Calculated properties

Compound  Symmetry  System  Theory  Remark  Result  experiment
TiLaP2  R-3m  -  SCAN+rVV10  -  density of states within about 0.2 eV of the Fermi level 0.535 states/eV per atom; mean Fermi velocity 4.267 10⁵ m/s  -
GdNiP$_{2}$  P4/nmm  -  DFT-PBEsol  -  volume 16.1 Å³/atom  -
Sc3As2Se  P-3m1  -  MVS  -  computed band gap 0.00 eV  -
Ca2MgPt4Ge3  P-4m2  -  r²SCAN+SOC  doubtful: it includes the strain energy of another functional's geometry  formation energy -0.85 eV/atom  -
NbRh$_{3}$  P6$_{3}$/mmc  -  BEEF-vdW  -  volume 14.9 Å³/atom  NbRh3 (Pm-3m): volume = 14.34 Å³/atom (diffraction)
NiCu  Pm$\bar{3}$m  -  DFT-r2SCAN  -  density of states within about 0.2 eV of the Fermi level 1.421 states/eV per atom; mean Fermi velocity 1.986 10⁵ m/s; spin polarisation near the Fermi level -68.78 %; largest spin moment on one atom 0.228 μB  -
CuMoO$_{4}$-III  -  under biaxial strain of -1% in the (001) plane  DFT-PBEsol  -  magnetic moment 0.00 μB/atom  -
NaScPb$_{2}$O$_{6}$  R3  -  SevenNet-l3i5+D3(BJ) (machine-learned potential)  -  lowest optical phonon at the zone centre (negative if imaginary) 114.2 cm⁻¹  -
Au$_{4}$Ga$_{3}$Sb$_{3}$  P3m1  -  DFT-HSE06  -  density of states within about 0.2 eV of the Fermi level 0.318 states/eV per atom  -
AlAgF$_{6}$  R$\bar{3}$  [0001] axis strained uniaxially by -1%  HLE17  -  computed band gap 0.00 eV  -
BaCo2Cl6  P-31m  -  HSE12  -  magnetic moment 0.67 μB/atom  -
HfFeSi  P4/nmm  -  r²SCAN+rVV10  -  volume 14.8 Å³/atom  -
Mg$_{2}$CuHg$_{3}$O$_{6}$  C2/m  -  MACE-MPA-0 (machine-learned potential)  -  shear modulus (Hill average) 29.50 GPa; Young's modulus (Hill average) 79.85 GPa; Poisson's ratio (Hill average) 0.353; longitudinal speed of sound in a polycrystal 4.000 km/s; transverse speed of sound in a polycrystal 1.906 km/s; elastic Debye temperature 266.1 K  -
Mg2STe  Cm  -  WC  doubtful: it includes the strain energy of another functional's geometry  energy relative to the I-42d order 39.69 meV/atom  -
BaPbTi$_{2}$O$_{6}$  Amm2  P = 5 GPa  DFT-PBEsol  -  lowest optical phonon at the zone centre (negative if imaginary) 36.64 cm⁻¹; mean electronic relative permittivity 7.090; long-wavelength refractive index (mean over directions) 2.663  -
Ag$_{12}$CuAu  Cmmm  [100] axis strained uniaxially by -1%  DFT-PBEsol  -  volume 16.3 Å³/atom  -
Y$_{2}$GaAlN$_{4}$  C2/m  +1% [010] uniaxial strain, lateral dimensions fixed  DFT-PBEsol  -  hole mass (harmonic mean over directions) 0.510 m_e; energy relative to the unstrained cell 1.112 meV/atom; uniaxial stress, positive in tension 3.235 GPa  -
Mn$_{4}$AgC$_{2}$As  P$\bar{6}$m2  -  r²SCAN+rVV10  -  magnetic moment 1.22 μB/atom  -
AlIn$_{2}$Sb$_{3}$  Imm2  -  DFT-HSE06  -  density of states within about 0.4 eV of the Fermi level 0.286 states/eV per atom  -
Ag$_{8}$SiGe$_{3}$S$_{12}$  P1  -  DFT-PBEsol  -  hole mass (harmonic mean over directions) 1.710 m_e  -
Ag4IrNiAl6  P4mm  -  SevenNet-l3i5 (machine-learned potential)  -  volume 15.5 Å³/atom  -
Ba$_{2}$IrO$_{4}$  I4/mmm  under biaxial strain of -1% in the (001) plane  MN15-L  -  density of states within about 0.2 eV of the Fermi level 0.483 states/eV per atom  -
Ir$_{8}$Ni  I4/mmm  [100] axis strained uniaxially by -1.5%  DFT-HSE06  -  volume 13.6 Å³/atom  -
Co$_{5}$NiCu  I4mm  -  AM05  -  density of states within about 0.2 eV of the Fermi level 1.054 states/eV per atom; spin polarisation near the Fermi level -70.25 %; largest spin moment on one atom 1.634 μB  -